Calculated properties

Ir2Pd2CoNi3Si4 [Fmm2, orthorhombic], Fmm2 order; BEEF-vdW; electronic DOS in a window of about ±0.4 eV centered on the Fermi energy 0.540 states/eV per atom
Nb2Sn3Se10 [C2/m]; rev-vdW-DF2; volume per atom 25.4 A^3/atom
Pt8Ge [I4/mmm, tetragonal]; PET-OMat-S (machine-learned potential) (remark: without LO-TO splitting); maximum zone-center phonon frequency (no LO-TO splitting) 165 1/cm
YCuS2 [R-3m, rhombohedral]; DFT (r2SCAN); volume per atom 25.4 A^3/atom [experiment: YCuS2 (Pnma): volume = 21.06 Å³/atom (diffraction)]
Sn4PbSiN2 [P2/m]; DFT (r2SCAN); volume per atom 20.0 A^3/atom
BaAl2Ga2O7 [P6_3/m, hexagonal], at 1.5 GPa; RS-DDH; theoretical direct gap Eg,dir 7.130 eV
BiGaSeO6 [P312, trigonal], on the lattice of BiGaTeO6; DFT (LDA); hole effective mass (harmonic mean over directions) 0.586 m0
calcium indium sulfide (CaIn2S4) [I422, tetragonal]; MACE-MPA-0 (machine-learned potential); ΔEf -0.92 eV per atom
HfZrIr2Co2Cd2 [P-4m2]; MACE-MPA-0 (machine-learned potential); bulk modulus K 162 GPa
ZrPtGe [Pnma], +1% biaxial strain in the (001) plane, other dimensions held; DFT (r2SCAN); mean nearest-neighbor separation 2.630 angstrom; shortest Ge–X distance (X in the first shell) 2.542 angstrom; longest Ge bond length in the first coordination shell 2.921 angstrom
iron distannide (FeSn2) [I4/mcm, tetragonal], -2.4% biaxial strain in the (001) plane; PBEsol+SOC; electronic DOS in a window of about ±0.2 eV centered on the Fermi energy 0.592 states/eV per atom; largest atomic spin magnetic moment 1.443 μB; maximum absolute site-resolved orbital moment m_orb 0.037 μB [experiment: unstrained FeSn2 (I4/mcm): ordered moment = 1.7 μB (for Fe, 5 K, magnetic structure in MAGNDATA)]
Ta5Nb2 [I4/mmm, tetragonal], -4.5% biaxial strain in the (001) plane; PET-OMAD-S (machine-learned potential); strain energy 41.55 meV atom⁻¹; average in-plane stress (tensile positive) -10.71 GPa